Simulation summary

crystal & symmetry & case & experiment & theory & remark & result \\
\hline
NaOsO3 & Pnma & - & - & PBE+D3 & - & cell volume per atom 11 Å^3/atom \\
beta-CoAl & - & - & - & DFT-PBEsol & - & spin contribution to the Co magnetic moment 0.00 Bohr magnetons \\
Pb4(BO3)2(SO4) & P21/c & - & volume 14.55 Å³/atom (294 K, diffraction) & r2SCAN+D4 & - & cell volume per atom 15 Å^3/atom \\
RhSb$_{3}$ & Im$\bar{3}$ & - & - & vdW-DF3-opt2 & - & elastic constant C$_{33}$ 180 GPa; elastic constant C$_{44}$ 46.2 GPa; elastic constant C$_{66}$ 46.2 GPa \\
RbAuI3 & C2/m & on the r2SCAN+rVV10 structure & band gap 1.11 eV (distorted double perovskite, monoclinic, powder absorption spectroscopy) & r2SCANh & - & computed bandgap 0.9 eV \\
green phase BaTm$_{2}$CuO$_{5}$ & - & - & - & r2SCAN+D4 & 4f moments left out & spin contribution to the Cu magnetic moment 0.63 Bohr magnetons \\
LaNiO$_{2}$ & P4/mmm & - & a = 3.958, c = 3.363 Å (infinite-layer tetragonal, 300 K, powder XRD) & MS2 & - & lattice parameter a 3.941 Å; lattice constant c 3.333 Å \\
hcp Lu & - & - & longitudinal speed of sound 2.765 km/s (293 K), transverse speed of sound 1.574 km/s (293 K), Debye temperature 165 K & r2SCAN+D3 & - & speed of sound for longitudinal waves 3.13 km s⁻¹; transverse sound velocity 1.92 km s⁻¹; θ$_{Debye}$ 206 K \\
Ni$_{2}$TiSn & Fm$\bar{3}$m & - & formation enthalpy -0.485 eV/atom (298 K, direct reaction calorimetry) & BEEF-vdW & - & enthalpy of formation -0.4 eV/atom \\
gamma-Sn$_{3}$N$_{4}$ & - & - & - & BLYP & - & cell volume per atom 14 Å^3/atom \\
Nd$_{10}$OSe$_{14}$ & I4$_{1}$/acd & - & - & revTPSS & - & enthalpy of formation -2.1 eV/atom \\
stannite Cu2ZnGeSe4 & I-42m & - & volume 21.73 Å³/atom (diffraction) & rVV10 & - & cell volume per atom 23 Å^3/atom \\
orthorhombic Ni$_{2}$Si & - & - & bulk modulus 147 GPa (Pbnm, third-order Birch-Murnaghan fit to 75 GPa, X-ray diffraction) & DFT-PBE & - & B$_{0}$ 192 GPa \\
tetragonal scheelite BiVO4 & I41/a & - & - & optB86b-vdW & - & enthalpy of formation -2.1 eV/atom \\
type-II clathrate Na$_{3}$Si$_{17}$ & - & - & Debye temperature 575 K (type-II clathrate, calorimetric, heat capacity) & optB86b-vdW & - & speed of sound for longitudinal waves 7.76 km s⁻¹; transverse sound velocity 4.45 km s⁻¹; θ$_{Debye}$ 541 K \\
Bi$_{2}$O$_{2}$Se & I4/mmm & - & - & revTPSS & - & computed bandgap 0.5 eV \\